Relaxed structures from a DFT study of Nb on Al's site in Y3Al5O12 (Ia-3d)

They can include metastable forms and reference structures, such as a clean host or a free molecule. Learned potentials proposed many of the starting structures, and made any amorphous part.

A periodic cell (Al39NbO96Y24, charge +1, atomic moments summing to 0.9 μB), relaxed in r2SCAN:
160
Lattice="0 0 -12.0104 0 12.0104 0 12.0104 0 0" pbc="T T T"
Y 3.08 1.539 -11.998
Al 8.938 1.53 -11.991
Y 9.007 4.517 -12.006
O 5.406 1.795 -11.641
O 6.613 4.221 -11.642
O 0.625 7.766 -11.643
O 11.332 10.091 -11.642
O 7.777 0.359 -11.397
O 4.22 5.639 -11.406
O 10.227 6.386 -11.401
O 1.85 11.619 -11.393
O 9.613 2.628 -10.795
O 2.419 3.386 -10.782
O 8.401 8.637 -10.797
O 3.624 9.366 -10.796
Al 6.011 3.014 -10.506
Y 0.028 3.081 -10.484
Al 0 8.935 -10.487
Y 6 8.99 -10.501
O 0.372 5.404 -10.215
O 6.374 6.612 -10.222
O 5.629 11.403 -10.229
O 11.633 0.691 -10.1
O 3.372 1.218 -9.615
O 8.64 4.79 -9.614
O 2.631 7.225 -9.613
O 9.389 10.8 -9.614
O 7.224 2.396 -9.382
O 4.797 3.612 -9.375
O 10.792 8.376 -9.352
O 1.205 9.621 -9.392
Al 4.506 0.001 -9.011
Al 3.017 3.017 -8.998
Al 9.006 3.006 -9.004
Al 1.507 6.01 -8.997
Y 4.506 6.01 -9
Al 7.505 6.003 -9.006
Y 10.502 6.007 -8.989
Al 2.999 9.008 -9.008
Al 9.007 9.005 -9.001
Y 7.494 12.005 -8.999
Y 1.518 0.032 -8.91
Al 10.488 12.006 -8.938
O 1.233 2.416 -8.624
O 10.797 3.611 -8.635
O 4.788 8.408 -8.635
O 7.221 9.615 -8.641
O 9.355 1.216 -8.378
O 2.64 4.798 -8.395
O 8.632 7.22 -8.4
O 3.366 10.802 -8.404
O 5.634 0.604 -7.794
O 6.374 5.4 -7.792
O 0.372 6.61 -7.789
O 11.642 11.388 -7.764
Al 0.001 3.008 -7.502
Y 6.008 3.011 -7.506
Y 0.004 9.001 -7.494
Al 6.008 9.008 -7.505
O 3.618 2.633 -7.22
O 8.402 3.378 -7.219
O 2.393 8.643 -7.223
O 9.61 9.381 -7.22
O 1.796 0.371 -6.609
O 10.223 5.636 -6.609
O 4.219 6.377 -6.612
O 7.788 11.64 -6.612
O 11.402 1.783 -6.387
O 0.606 4.219 -6.372
O 6.611 7.793 -6.376
O 5.4 10.223 -6.374
Al 0 0 -6.006
Al 6.005 0 -6.006
Al 3.017 1.506 -6.004
Y 8.99 1.511 -6.01
Y 3.011 4.507 -6.006
Al 9.009 4.505 -6
Al 0 6.005 -6.005
Al 6.005 6.005 -6.005
Al 3.002 7.506 -6.011
Y 9 7.504 -6.005
Y 3.021 10.5 -6.001
Al 8.994 10.504 -6.007
O 6.611 1.787 -5.637
O 5.4 4.218 -5.635
O 11.405 7.791 -5.639
O 0.609 10.228 -5.625
O 4.223 0.37 -5.399
O 7.792 5.633 -5.399
O 1.789 6.374 -5.402
O 10.215 11.639 -5.402
O 2.401 2.629 -4.791
O 9.618 3.367 -4.788
O 3.609 8.633 -4.792
O 8.393 9.377 -4.791
Al 6.003 3.002 -4.506
Y 12.007 3.009 -4.516
Al 0 9.003 -4.509
Y 6.002 8.999 -4.505
O 0.368 0.622 -4.247
O 11.639 5.4 -4.222
O 5.637 6.611 -4.219
O 6.377 11.406 -4.217
O 8.645 1.209 -3.607
O 3.378 4.79 -3.611
O 9.371 7.213 -3.616
O 2.656 10.794 -3.633
O 4.79 2.395 -3.37
O 7.223 3.603 -3.377
O 1.214 8.399 -3.376
O 10.778 9.594 -3.387
Al 1.523 0.004 -3.073
Y 10.492 11.978 -3.101
Y 4.516 0.006 -3.012
Al 7.505 -0.001 -3.001
Al 3.004 3.006 -3.01
Al 9.011 3.002 -3.003
Y 1.509 6.003 -3.022
Al 4.506 6.007 -3.005
Y 7.505 6.001 -3.011
Al 10.505 6 -3.014
Al 3.005 9.004 -3.007
Al 8.994 8.993 -3.013
O 1.219 3.634 -2.659
O 10.805 2.39 -2.619
O 7.214 8.398 -2.636
O 4.787 9.614 -2.629
O 2.622 1.21 -2.397
O 9.38 4.785 -2.398
O 3.371 7.22 -2.397
O 8.639 10.792 -2.396
O 0.377 11.319 -1.911
O 6.382 0.608 -1.782
O 5.636 5.398 -1.789
O 11.639 6.606 -1.796
Y 6.011 3.021 -1.511
Al 0.001 3.075 -1.525
Y 11.983 8.929 -1.526
Al 6 8.996 -1.505
O 8.387 2.644 -1.216
O 3.609 3.373 -1.215
O 9.592 8.624 -1.23
O 2.398 9.383 -1.216
O 10.16 0.391 -0.618
O 1.784 5.624 -0.611
O 7.791 6.371 -0.605
O 4.234 11.652 -0.614
O 0.679 1.919 -0.369
O 11.387 4.244 -0.367
O 5.398 7.789 -0.369
O 6.605 10.215 -0.37
Nb 0 0 0
Al 6.005 0 0
Al 3.007 4.511 0
Al 0 6.005 0
Al 6.005 6.005 0
Y 3.003 7.493 -0.006
Al 9.004 7.499 -0.001
Al 3.073 10.481 -0.02
Y 8.931 10.472 -0.014

A periodic cell (Al19NbO48Y12, charge +2), relaxed in HSE06:
80
Lattice="6.0052 6.0052 -6.0052 6.0052 6.0052 6.0052 6.0052 -6.0052 -6.0052" pbc="T T T"
O 11.635 0.597 -10.179
Al 10.48 -0.02 -8.942
O 13.223 2.394 -8.642
O 9.363 1.213 -8.392
Al 12.004 2.988 -7.504
O 8.389 3.381 -7.222
O 7.788 -0.367 -6.618
O 6.603 -4.172 -6.383
O 11.402 1.781 -6.375
O 12.614 4.205 -6.373
Al 8.995 -1.497 -6.014
Al 6.007 0 -6.007
Y 8.999 1.5 -6.021
Al 9.077 4.473 -6.028
Y 14.903 4.471 -6.028
O 6.613 1.776 -5.649
O 10.212 -0.366 -5.404
O 7.84 5.629 -5.41
O 13.788 6.364 -5.401
O 8.401 -2.635 -4.796
O 14.405 2.632 -4.798
O 9.627 3.358 -4.795
Y 6.028 -2.891 -4.47
Al 6.027 2.935 -4.475
Y 11.997 2.992 -4.508
O 6.373 -0.602 -4.207
O 12.37 0.606 -4.231
O 11.644 5.396 -4.226
O 8.638 1.21 -3.614
O 15.393 4.79 -3.624
O 9.377 7.216 -3.613
O 4.795 2.385 -3.359
O 7.221 3.623 -3.382
O 13.22 8.398 -3.375
Y 10.475 -0.021 -3.116
Al 3.004 -3.003 -3.005
Y 4.506 0.014 -2.993
Al 7.503 0.007 -2.99
Al 3.004 3.003 -3.005
Al 9.009 3.003 -3.004
Al 10.515 5.998 -3.019
Y 13.513 5.991 -3.016
Y 7.542 6.027 -2.893
O 13.224 3.62 -2.651
O 4.797 -2.393 -2.634
O 10.797 2.383 -2.626
O 8.642 -1.211 -2.396
O 2.625 1.216 -2.385
O 9.38 4.796 -2.395
O 6.374 0.61 -1.783
O 5.648 5.399 -1.778
O 11.646 6.608 -1.802
Y 6.021 3.014 -1.501
Al 11.991 3.07 -1.534
Y 11.991 8.897 -1.537
O 8.391 2.649 -1.214
O 3.613 3.373 -1.211
O 9.617 8.64 -1.212
O 4.23 -0.358 -0.608
O 10.179 0.377 -0.599
O 7.807 6.371 -0.605
O 11.405 4.229 -0.36
Nb 0.001 0 -0.001
Al 6.007 0 -0.002
Y 3.116 1.536 0.019
Al 8.942 1.532 0.019
Y 9.02 4.506 0.012
Al 6.006 6.006 -0.002
Al 9.024 7.502 0.006
O 5.404 1.8 0.364
O 6.617 4.225 0.366
O 11.415 10.178 0.375
O 10.231 6.373 0.609
O 9.629 2.625 1.213
Al 6.014 3.017 1.495
O 8.655 4.793 2.383
O 4.796 3.611 2.634
Al 7.538 6.026 2.933
Al 3.004 3.003 3.001
O 6.383 5.41 4.17

A periodic cell (Al19NbO48Y12, charge +1, net moment 1 μB), relaxed in HSE06 with forces of up to 0.15 eV/Å left:
80
Lattice="6.0052 6.0052 -6.0052 6.0052 6.0052 6.0052 6.0052 -6.0052 -6.0052" pbc="T T T"
O 11.644 0.683 -10.105
Al 10.492 -0.003 -8.943
O 13.234 2.415 -8.633
O 9.353 1.213 -8.38
Al 12.006 2.997 -7.506
O 8.405 3.378 -7.219
O 7.788 -0.377 -6.616
O 6.677 -4.092 -6.371
O 11.404 1.783 -6.383
O 12.612 4.208 -6.369
Al 9 -1.498 -6.009
Al 6.006 0 -6.007
Y 8.991 1.498 -6.018
Al 9.077 4.475 -6.023
Y 14.944 4.47 -6.018
O 6.628 1.765 -5.644
O 10.214 -0.363 -5.402
O 7.853 5.616 -5.393
O 13.789 6.361 -5.397
O 8.417 -2.622 -4.782
O 14.412 2.635 -4.798
O 9.633 3.353 -4.794
Y 6.031 -2.932 -4.487
Al 6.005 2.933 -4.484
Y 12.004 2.992 -4.504
O 6.375 -0.6 -4.205
O 12.377 0.621 -4.243
O 11.636 5.401 -4.226
O 8.647 1.21 -3.608
O 15.399 4.797 -3.611
O 9.366 7.211 -3.618
O 7.212 3.609 -3.387
O 13.225 8.399 -3.376
O 4.792 2.37 -3.343
Y 10.498 -0.028 -3.099
Al 3.004 -3.003 -3.005
Y 4.503 0.01 -2.994
Al 7.511 0.005 -2.992
Al 3.004 3.003 -3.004
Al 9.01 3.003 -3.004
Al 10.507 6.001 -3.016
Y 13.512 5.996 -3.014
Y 7.523 6.033 -2.91
O 13.227 3.636 -2.665
O 4.795 -2.394 -2.633
O 10.807 2.396 -2.622
O 8.652 -1.206 -2.391
O 2.619 1.209 -2.398
O 9.371 4.795 -2.401
O 6.381 0.604 -1.783
O 5.642 5.385 -1.765
O 11.642 6.607 -1.803
Y 6.015 3.015 -1.502
Al 12.014 3.073 -1.524
Y 11.988 8.937 -1.526
O 8.385 2.652 -1.215
O 3.607 3.371 -1.21
O 9.601 8.629 -1.227
O 4.229 -0.356 -0.612
O 10.166 0.389 -0.615
O 7.805 6.369 -0.606
O 11.389 4.241 -0.365
Nb 0.002 0.001 -0.003
Al 6.006 0 -0.001
Y 3.074 1.536 0.009
Al 8.942 1.53 0.014
Y 9.027 4.507 0.009
Al 6.007 6.005 -0.001
Al 9.018 7.505 0.001
O 5.406 1.798 0.36
O 6.615 4.223 0.375
O 11.342 10.097 0.362
O 10.23 6.384 0.608
O 9.614 2.627 1.21
Al 6.012 3.009 1.498
O 8.665 4.793 2.371
O 4.783 3.591 2.623
Al 7.528 6.008 2.935
Al 3.004 3.003 3.001
O 6.376 5.322 4.097

A periodic cell (Al19NbO48Y12, net moment 2 μB), relaxed in HSE06 with forces of up to 0.11 eV/Å left:
80
Lattice="6.0052 6.0052 -6.0052 6.0052 6.0052 6.0052 6.0052 -6.0052 -6.0052" pbc="T T T"
O 11.633 0.709 -10.088
Al 10.496 0.004 -8.941
O 13.231 2.412 -8.641
O 9.349 1.213 -8.373
Al 12.009 2.998 -7.515
O 8.42 3.384 -7.208
O 7.787 -0.388 -6.615
O 6.762 -4.022 -6.375
O 11.409 1.781 -6.392
O 12.608 4.207 -6.372
Al 9.006 -1.504 -6.008
Al 6.007 0 -6.007
Y 8.991 1.494 -6.013
Al 9.082 4.487 -5.999
Y 14.978 4.484 -6.025
O 6.645 1.758 -5.639
O 10.216 -0.361 -5.407
O 13.777 6.367 -5.378
O 7.938 5.634 -5.313
O 8.436 -2.616 -4.772
O 14.409 2.633 -4.793
O 9.648 3.336 -4.793
Y 6.037 -2.958 -4.505
Al 5.99 2.929 -4.491
Y 12.008 2.991 -4.507
O 6.371 -0.601 -4.209
O 12.372 0.626 -4.241
O 11.625 5.401 -4.227
O 8.646 1.212 -3.603
O 15.399 4.801 -3.594
O 9.381 7.228 -3.597
O 7.205 3.597 -3.391
O 13.227 8.405 -3.368
O 4.794 2.357 -3.33
Y 10.492 -0.018 -3.061
Al 3.004 -3.003 -3.005
Y 4.507 0.004 -2.989
Al 7.512 -0.001 -2.999
Al 3.004 3.003 -3.004
Al 9.009 3.003 -3.005
Y 7.526 6.027 -2.953
Al 10.506 6.006 -3.01
Y 13.509 6.001 -3.02
O 13.225 3.649 -2.677
O 4.792 -2.399 -2.641
O 10.812 2.41 -2.617
O 8.638 -1.222 -2.411
O 2.621 1.204 -2.412
O 9.371 4.795 -2.405
O 6.393 0.603 -1.783
O 5.648 5.381 -1.767
O 11.646 6.607 -1.799
Y 6.011 3.015 -1.498
Al 12.027 3.077 -1.518
Y 11.984 8.961 -1.506
O 8.371 2.669 -1.216
O 3.61 3.372 -1.215
O 9.583 8.623 -1.237
O 10.079 0.37 -0.697
O 4.242 -0.361 -0.631
O 7.804 6.367 -0.602
O 11.373 4.248 -0.369
Nb 0.002 0.001 -0.001
Al 6.007 0.001 -0.002
Y 3.037 1.521 0.02
Al 8.937 1.519 -0.011
Y 9.028 4.51 0.005
Al 6.007 6.006 -0.002
Al 9.012 7.51 -0.001
O 5.409 1.799 0.362
O 6.61 4.225 0.384
O 11.254 10.026 0.366
O 10.231 6.394 0.605
O 9.6 2.621 1.199
Al 6.01 3.007 1.506
O 8.67 4.792 2.364
O 4.788 3.595 2.632
Al 7.525 6.002 2.933
Al 3.004 3.003 3.001
O 6.385 5.295 4.078

A periodic cell (Al19NbO48Y12, charge -1, net moment 3 μB), relaxed in HSE06 with forces of up to 0.12 eV/Å left:
80
Lattice="6.0052 6.0052 -6.0052 6.0052 6.0052 6.0052 6.0052 -6.0052 -6.0052" pbc="T T T"
O 11.63 0.726 -10.066
Al 10.499 0.012 -8.944
O 13.232 2.41 -8.643
O 9.345 1.213 -8.369
Al 12.018 3.004 -7.517
O 8.445 3.382 -7.211
O 7.793 -0.394 -6.612
O 6.733 -4.058 -6.387
O 11.408 1.787 -6.401
O 12.611 4.212 -6.372
Al 9.011 -1.51 -6.001
Al 6.016 0.003 -6.007
Al 12.012 0.01 -6.004
Y 9.004 1.494 -6.004
Al 9.075 4.492 -5.995
Y 15.033 4.516 -6.034
Al 12.015 6.006 -5.998
O 6.672 1.753 -5.64
O 10.218 -0.364 -5.407
O 7.954 5.625 -5.28
O 13.764 6.374 -5.342
O 8.417 -2.635 -4.786
O 14.419 2.644 -4.789
O 9.65 3.338 -4.794
Y 6.016 -3.004 -4.505
Al 6.005 2.887 -4.466
Y 12.014 2.997 -4.514
O 12.379 0.665 -4.255
O 6.377 -0.593 -4.207
O 11.618 5.402 -4.221
O 8.651 1.218 -3.601
O 15.394 4.801 -3.568
O 9.377 7.227 -3.597
O 7.21 3.581 -3.38
O 13.229 8.412 -3.362
O 4.805 2.332 -3.303
Al 3.004 -2.999 -3.003
Y 4.528 -0.001 -2.981
Al 7.528 -0.001 -2.998
Y 10.522 -0.026 -2.985
Al 3.007 3.004 -3.004
Al 9.011 3.003 -3.001
Y 7.508 6.015 -3.007
Al 10.502 6.012 -3.003
Y 13.507 6.008 -3.01
O 13.224 3.643 -2.67
O 4.797 -2.401 -2.642
O 10.808 2.438 -2.625
O 8.635 -1.238 -2.431
O 2.627 1.204 -2.427
O 9.372 4.796 -2.402
O 6.415 0.6 -1.77
O 5.647 5.373 -1.763
O 11.647 6.604 -1.794
Y 6.005 3.026 -1.481
Al 12.024 3.068 -1.515
Y 11.985 9.027 -1.491
O 8.339 2.704 -1.203
O 3.605 3.365 -1.211
O 9.582 8.633 -1.241
O 9.971 0.445 -0.789
O 4.246 -0.359 -0.634
O 7.808 6.375 -0.595
O 11.379 4.244 -0.361
Y 3.003 1.501 0.008
Al 8.893 1.541 -0.003
Y 9.033 4.527 -0.003
Al 9.016 7.527 -0.004
O 5.413 1.801 0.368
O 6.606 4.237 0.406
O 11.222 9.969 0.443
O 10.243 6.413 0.598
O 9.587 2.627 1.202
Al 6.005 3.01 1.52
O 8.71 4.804 2.331
O 4.768 3.576 2.627
Al 7.547 6.004 2.885
Al 3 2.999 2.997
O 6.451 5.217 3.962
Nb 5.943 5.941 5.939

A periodic cell (Al19NbO48Y12, charge -2, net moment 2 μB), relaxed in HSE06:
80
Lattice="6.0052 6.0052 -6.0052 6.0052 6.0052 6.0052 6.0052 -6.0052 -6.0052" pbc="T T T"
O 11.612 0.683 -10.121
Al 10.499 0.007 -8.954
O 13.215 2.383 -8.66
O 9.354 1.215 -8.378
Al 12.02 3.003 -7.522
O 8.476 3.374 -7.212
O 7.794 -0.399 -6.613
O 6.69 -4.114 -6.406
O 11.407 1.788 -6.406
O 12.587 4.214 -6.381
Y 15.143 4.547 -6.091
Al 9.009 -1.515 -5.999
Al 6.02 0.01 -6.015
Al 12.004 0.014 -5.997
Y 9.007 1.49 -5.992
Al 9.065 4.492 -6.001
Al 12.022 5.998 -5.994
O 6.689 1.741 -5.631
O 10.22 -0.373 -5.432
O 7.898 5.606 -5.324
O 13.753 6.381 -5.325
O 8.39 -2.652 -4.804
O 14.431 2.648 -4.789
O 9.641 3.348 -4.792
Y 5.995 -3.032 -4.515
Y 12.027 3 -4.517
Al 6.044 2.838 -4.427
O 12.387 0.683 -4.266
O 6.377 -0.588 -4.208
O 11.612 5.401 -4.22
O 8.655 1.219 -3.589
O 9.359 7.209 -3.624
O 15.387 4.799 -3.538
O 7.23 3.571 -3.356
O 13.229 8.424 -3.359
O 4.826 2.309 -3.272
Al 2.994 -2.991 -2.992
Y 4.544 -0.003 -2.974
Al 7.536 -0.001 -3
Al 3.016 3.015 -3.014
Al 9.021 2.993 -2.992
Y 7.498 5.994 -3.035
Al 10.497 6.014 -3.004
Y 13.503 6.021 -3.007
Y 10.553 -0.083 -2.875
O 13.226 3.635 -2.66
O 4.804 -2.4 -2.649
O 10.806 2.469 -2.633
O 8.604 -1.258 -2.442
O 2.652 1.224 -2.436
O 9.364 4.803 -2.402
O 6.425 0.597 -1.764
O 5.657 5.38 -1.773
O 11.638 6.58 -1.794
Y 6.003 3.033 -1.464
Al 12.018 3.058 -1.514
Y 11.927 9.137 -1.461
O 9.571 8.602 -1.26
O 8.316 2.735 -1.182
O 3.606 3.358 -1.205
O 9.959 0.583 -0.771
O 4.236 -0.35 -0.628
O 7.806 6.375 -0.591
O 11.385 4.234 -0.351
Y 2.975 1.492 -0.013
Al 8.844 1.58 0.036
Y 9.039 4.544 -0.005
Al 9.014 7.535 -0.003
O 5.418 1.8 0.368
O 6.603 4.243 0.417
O 10.249 6.424 0.595
O 11.243 9.957 0.58
O 9.577 2.651 1.222
Al 6.005 3.008 1.528
O 8.742 4.825 2.308
O 4.748 3.565 2.596
Al 7.587 6.042 2.836
Al 2.992 2.991 2.989
O 6.588 5.235 3.95
Nb 5.856 5.855 5.852

A periodic cell (Al19NbO48Y12, charge +2), relaxed in DD-RSH-CAM:
80
Lattice="6.0052 6.0052 -6.0052 6.0052 6.0052 6.0052 6.0052 -6.0052 -6.0052" pbc="T T T"
O 11.643 0.571 -10.177
Al 10.482 -0.022 -8.943
O 13.222 2.407 -8.643
O 9.364 1.208 -8.407
Al 12.004 2.988 -7.505
O 8.409 3.378 -7.221
O 7.79 -0.366 -6.603
O 6.578 -4.17 -6.376
O 11.416 1.784 -6.373
O 12.603 4.202 -6.372
Al 8.995 -1.498 -6.014
Al 6.007 0 -6.007
Y 8.998 1.5 -6.023
Al 9.076 4.476 -6.029
Y 14.891 4.468 -6.034
O 6.599 1.775 -5.65
O 10.209 -0.365 -5.416
O 7.842 5.636 -5.435
O 13.787 6.363 -5.415
O 8.414 -2.636 -4.797
O 14.419 2.635 -4.801
O 9.612 3.357 -4.799
Y 6.033 -2.879 -4.469
Al 6.029 2.936 -4.477
Y 11.996 2.991 -4.507
O 6.372 -0.59 -4.204
O 12.369 0.592 -4.232
O 11.645 5.41 -4.223
O 8.641 1.206 -3.6
O 15.39 4.791 -3.604
O 9.376 7.215 -3.6
O 4.799 2.4 -3.359
O 7.221 3.603 -3.38
O 13.218 8.412 -3.372
Y 10.474 -0.026 -3.128
Al 3.004 -3.002 -3.004
Y 4.506 0.016 -2.993
Al 7.504 0.008 -2.99
Al 3.004 3.003 -3.004
Al 9.009 3.003 -3.004
Al 10.514 5.998 -3.019
Y 13.512 5.989 -3.016
Y 7.544 6.032 -2.881
O 4.801 -2.407 -2.636
O 10.797 2.402 -2.629
O 13.219 3.606 -2.65
O 8.643 -1.209 -2.408
O 2.628 1.215 -2.404
O 9.377 4.8 -2.408
O 6.373 0.596 -1.785
O 5.649 5.413 -1.777
O 11.647 6.596 -1.804
Y 6.023 3.014 -1.502
Al 11.989 3.07 -1.531
Y 11.985 8.885 -1.54
O 8.406 2.648 -1.209
O 3.599 3.371 -1.208
O 9.605 8.642 -1.212
O 4.232 -0.357 -0.594
O 10.177 0.37 -0.573
O 7.81 6.37 -0.593
O 11.42 4.23 -0.359
Nb 0.001 0 -0.002
Al 6.007 0 -0.002
Y 3.128 1.538 0.025
Al 8.942 1.53 0.021
Y 9.021 4.505 0.014
Al 6.007 6.005 -0.002
Al 9.024 7.503 0.006
O 5.416 1.803 0.363
O 6.602 4.222 0.365
O 11.441 10.176 0.367
O 10.228 6.372 0.594
O 9.61 2.627 1.213
Al 6.014 3.017 1.496
O 8.655 4.797 2.398
O 4.797 3.599 2.635
Al 7.536 6.028 2.934
Al 3.004 3.003 3.001
O 6.376 5.435 4.169

A periodic cell (Al19NbO48Y12, charge +1, net moment 1 μB), relaxed in DD-RSH-CAM:
80
Lattice="6.0052 6.0052 -6.0052 6.0052 6.0052 6.0052 6.0052 -6.0052 -6.0052" pbc="T T T"
O 11.648 0.661 -10.102
Al 10.493 -0.002 -8.942
O 13.233 2.428 -8.633
O 9.351 1.208 -8.394
Al 12.007 2.998 -7.507
O 8.422 3.376 -7.218
O 7.791 -0.376 -6.602
O 6.655 -4.089 -6.367
O 11.419 1.785 -6.382
O 12.6 4.205 -6.367
Al 9 -1.5 -6.01
Al 6.007 0 -6.007
Y 8.99 1.499 -6.019
Al 9.076 4.479 -6.024
Y 14.937 4.471 -6.026
O 6.615 1.764 -5.646
O 10.21 -0.362 -5.415
O 7.853 5.621 -5.417
O 13.789 6.36 -5.41
O 8.43 -2.626 -4.785
O 14.426 2.638 -4.801
O 9.618 3.353 -4.799
Y 6.037 -2.924 -4.481
Al 6.006 2.931 -4.486
Y 11.999 2.99 -4.508
O 6.374 -0.589 -4.203
O 12.376 0.607 -4.246
O 11.638 5.415 -4.224
O 8.65 1.207 -3.594
O 15.396 4.799 -3.592
O 9.366 7.21 -3.603
O 7.21 3.59 -3.383
O 13.221 8.414 -3.373
O 4.795 2.384 -3.343
Y 10.495 -0.036 -3.109
Al 3.004 -3.002 -3.004
Y 4.508 0.011 -2.993
Al 7.511 0.005 -2.992
Al 3.004 3.003 -3.004
Al 9.009 3.003 -3.004
Al 10.507 6.001 -3.017
Y 13.511 5.995 -3.016
Y 7.524 6.042 -2.9
O 13.223 3.622 -2.666
O 4.797 -2.408 -2.636
O 10.809 2.416 -2.626
O 8.653 -1.205 -2.405
O 2.622 1.207 -2.416
O 9.368 4.798 -2.415
O 6.381 0.59 -1.785
O 5.643 5.399 -1.763
O 11.644 6.595 -1.806
Y 6.019 3.015 -1.501
Al 12.012 3.074 -1.522
Y 11.981 8.929 -1.528
O 8.401 2.653 -1.21
O 3.593 3.367 -1.207
O 9.588 8.631 -1.224
O 4.23 -0.354 -0.599
O 10.165 0.385 -0.591
O 7.809 6.367 -0.594
O 11.403 4.242 -0.362
Nb 0.001 0 -0.002
Al 6.007 0 -0.002
Y 3.081 1.535 0.017
Al 8.942 1.527 0.015
Y 9.028 4.507 0.011
Al 6.007 6.006 -0.002
Al 9.019 7.505 0.001
O 5.418 1.801 0.358
O 6.599 4.22 0.374
O 11.363 10.095 0.359
O 10.227 6.382 0.594
O 9.596 2.63 1.209
Al 6.012 3.008 1.498
O 8.668 4.797 2.385
O 4.785 3.577 2.625
Al 7.525 6.008 2.934
Al 3.004 3.003 3.001
O 6.37 5.344 4.093

A periodic cell (Al19NbO48Y12, net moment 2 μB), relaxed in DD-RSH-CAM with forces of up to 0.13 eV/Å left:
80
Lattice="6.0052 6.0052 -6.0052 6.0052 6.0052 6.0052 6.0052 -6.0052 -6.0052" pbc="T T T"
O 11.636 0.692 -10.079
Al 10.495 0.005 -8.937
O 13.229 2.428 -8.643
O 9.346 1.211 -8.384
Al 12.009 2.999 -7.515
O 8.437 3.383 -7.205
O 7.79 -0.386 -6.6
O 6.749 -4.014 -6.376
O 11.425 1.784 -6.389
O 12.595 4.204 -6.369
Al 9.006 -1.504 -6.008
Al 6.007 0 -6.007
Y 8.989 1.494 -6.014
Al 9.085 4.487 -5.998
Y 14.977 4.484 -6.026
O 6.632 1.757 -5.641
O 10.213 -0.359 -5.421
O 13.777 6.365 -5.392
O 7.944 5.634 -5.325
O 8.451 -2.619 -4.775
O 14.425 2.637 -4.796
O 9.636 3.334 -4.796
Y 6.039 -2.958 -4.505
Al 5.989 2.923 -4.489
Y 12.009 2.99 -4.507
O 6.368 -0.588 -4.205
O 12.371 0.613 -4.242
O 11.627 5.417 -4.224
O 8.648 1.209 -3.588
O 15.397 4.804 -3.576
O 9.379 7.226 -3.582
O 7.202 3.579 -3.389
O 13.224 8.42 -3.365
O 4.796 2.366 -3.326
Y 10.491 -0.021 -3.067
Al 3.004 -3.003 -3.005
Y 4.506 0.004 -2.988
Al 7.512 -0.001 -2.999
Al 3.004 3.003 -3.004
Al 9.009 3.003 -3.005
Al 10.506 6.006 -3.01
Y 13.51 6.001 -3.022
Y 7.527 6.031 -2.948
O 13.224 3.639 -2.68
O 4.795 -2.414 -2.644
O 10.816 2.428 -2.619
O 8.64 -1.219 -2.426
O 2.623 1.202 -2.429
O 9.368 4.798 -2.42
O 6.39 0.588 -1.785
O 5.65 5.393 -1.766
O 11.649 6.594 -1.803
Y 6.012 3.016 -1.498
Al 12.029 3.083 -1.519
Y 11.982 8.96 -1.506
O 8.382 2.672 -1.214
O 3.595 3.368 -1.211
O 9.568 8.627 -1.234
O 10.073 0.37 -0.685
O 4.242 -0.359 -0.617
O 7.807 6.364 -0.589
O 11.386 4.249 -0.367
Nb 0.002 0.001 -0.002
Al 6.007 0.001 -0.001
Y 3.036 1.521 0.022
Al 8.934 1.519 -0.012
Y 9.03 4.51 0.006
Al 6.008 6.006 -0.002
Al 9.012 7.51 -0.001
O 5.422 1.802 0.36
O 6.594 4.222 0.382
O 11.267 10.017 0.367
O 10.229 6.392 0.59
O 9.584 2.623 1.196
Al 6.01 3.006 1.506
O 8.672 4.794 2.375
O 4.79 3.579 2.634
Al 7.525 6.001 2.929
Al 3.004 3.003 3.001
O 6.381 5.312 4.068

A periodic cell (Al19NbO48Y12, charge -1, net moment 3 μB), relaxed in DD-RSH-CAM with forces of up to 0.15 eV/Å left:
80
Lattice="6.0052 6.0052 -6.0052 6.0052 6.0052 6.0052 6.0052 -6.0052 -6.0052" pbc="T T T"
O 11.629 0.765 -9.999
Al 10.496 0.019 -8.923
O 13.24 2.443 -8.639
O 9.328 1.209 -8.369
Al 12.014 3.001 -7.522
O 8.454 3.387 -7.203
O 7.788 -0.398 -6.593
O 6.772 -3.992 -6.389
O 11.427 1.781 -6.405
O 12.594 4.203 -6.369
Al 9.008 -1.514 -6.005
Al 6.006 0 -6.006
Y 8.989 1.494 -6.009
Al 9.096 4.489 -5.989
Y 15.005 4.507 -6.025
O 6.644 1.753 -5.643
O 10.21 -0.361 -5.425
O 13.764 6.37 -5.369
O 8.02 5.623 -5.243
O 8.45 -2.631 -4.779
O 14.431 2.643 -4.791
O 9.65 3.321 -4.798
Y 6.031 -3 -4.506
Al 5.99 2.912 -4.487
Y 12.009 2.983 -4.513
O 12.376 0.638 -4.255
O 6.369 -0.58 -4.204
O 11.613 5.42 -4.226
O 8.65 1.216 -3.589
O 15.399 4.809 -3.559
O 9.38 7.234 -3.565
O 7.201 3.566 -3.387
O 13.228 8.424 -3.364
O 4.801 2.355 -3.318
Al 3.006 -3.003 -3.003
Y 4.514 0.002 -2.981
Al 7.523 -0.002 -3.003
Y 10.514 -0.017 -3.013
Al 3.004 3.004 -3.003
Al 9.01 3.004 -3.005
Y 7.508 6.03 -3.002
Al 10.497 6.008 -3.006
Y 13.505 6.003 -3.024
O 13.22 3.644 -2.686
O 4.796 -2.416 -2.647
O 10.816 2.447 -2.619
O 8.639 -1.23 -2.449
O 2.621 1.195 -2.442
O 9.366 4.794 -2.417
O 6.408 0.584 -1.781
O 5.646 5.372 -1.758
O 11.649 6.587 -1.804
Y 6.008 3.026 -1.493
Al 12.03 3.089 -1.517
Y 11.994 8.999 -1.501
O 8.362 2.689 -1.207
O 3.591 3.36 -1.213
O 9.563 8.638 -1.232
O 9.985 0.389 -0.777
O 4.251 -0.361 -0.636
O 7.809 6.367 -0.582
O 11.378 4.25 -0.363
Al 6.006 0.001 -0.002
Y 3.007 1.501 0.023
Al 8.918 1.52 -0.018
Y 9.032 4.514 0
Al 6.007 6.005 -0.003
Al 9.01 7.521 -0.004
O 5.426 1.803 0.36
O 6.59 4.226 0.399
O 11.236 9.984 0.387
O 10.232 6.407 0.583
O 9.572 2.62 1.193
Al 6.005 3.004 1.514
O 8.696 4.8 2.354
O 4.776 3.557 2.631
Al 7.527 5.989 2.909
Al 3.004 3.003 3.001
O 6.396 5.231 3.977
Nb 5.997 5.995 5.993
